Simulation summary

With PBEsol, we obtain for PdCo5 (P-3m1) (-1.6% uniaxial strain along [1-100]) a mean atomic volume of 11.1 Å³ per atom.
With PET-MAD-S 1.6 (machine-learned potential), we obtain for 2H-Ge (+1% uniaxial strain along [11-20]) a lowest optical phonon frequency at Γ (imaginary shown as negative) of 60.11 1/cm.
Calculations on AlGaIn2Sc4N8 (Cm) (+1.5% uniaxial strain along [010]) with PBEsol yield a longest center-to-vertex distance in the N coordination polyhedron of 2.343 Å and a ⟨ε⊥⟩ of -0.322 %.
With revTPSS, we obtain for FeNi (C2/m) (+1.6% uniaxial strain along [001]) a mean density of states in a window of roughly ±0.2 eV centred on EF of 0.827 states/eV per atom, an avg. Fermi velocity vF of 3.231 10⁵ m/s, a spin polarisation in the vicinity of the Fermi level of -61.93 % and a maximum local spin moment of 2.691 Bohr magnetons. When unstrained FeNi (alloy, Fm-3m) is measured, the ordered moment is 2.6 μB (for Fe, neutron diffuse scattering).
Calculations on HfSc2MgO6 (P-3m1) with r2SCAN yield a crystal density of 5.309 g/cc, an average nearest-neighbour interatomic distance of 2.028 Å, a lattice parameter a of 3.435 Å, a c of 11.90 Å and an average distance from the Sc site to the atoms in its nearest-neighbour shell of 1.889 Å.
Calculations on PbZnSSe (P3m1) (on the lattice of PbCdSSe) with PBEsol yield an average nearest-neighbour interatomic distance of 2.551 Å and a mean bond length between the Zn site and its 4 nearest neighbours of 2.540 Å.
Calculations on PbBa (Cmcm) (-0.8% biaxial strain in the (001) plane) with PBEsol yield a longest center-to-vertex distance in the Pb coordination polyhedron of 3.109 Å and a lattice strain Δd/d0 of the (001) planes of 0.532 %.
Calculations on HfMoSe5 (I4mm) with PET-MAD-S 1.6 (machine-learned potential) yield a mean atomic volume of 40.3 Å³ per atom.
Calculations on B2 MnAu (Pm-3m) with PBEsol+SOC yield a mean density of states in a window of roughly ±0.4 eV centred on EF of 0.596 states/eV per atom and a maximum local spin moment of 3.883 Bohr magnetons. Experimentally, MnAu (CsCl type, tetragonally distorted at room temperature, P4/mmm) has an ordered moment of 4.6 μB (for Mn, extrapolated to 0 K).
Calculations on Al2CuAg (Pmmm) (on the lattice of AgCuIn2) with PBEsol yield a theoretical Eg of 0.00 eV.
Calculations on NiZr6Te2 (P-62m) (+2.4% biaxial strain in the (0001) plane) with SevenNet-0 (machine-learned potential) yield a ΔE vs. the undeformed cell of 10.50 meV atom⁻¹ and an average in-plane stress (tensile positive) of 3.218 GPa.
With PBEsol, we obtain for Al3LaC3 (P63/mmc) (-1.2% biaxial strain in the (0001) plane) a lattice parameter a of 3.431 Å, a c of 17.93 Å, a crystal density of 4.649 g/cc, an average nearest-neighbour interatomic distance of 2.120 Å, a shortest C–neighbor distance in the first coordination shell of 1.981 Å and a longest center-to-vertex distance in the C coordination polyhedron of 2.094 Å.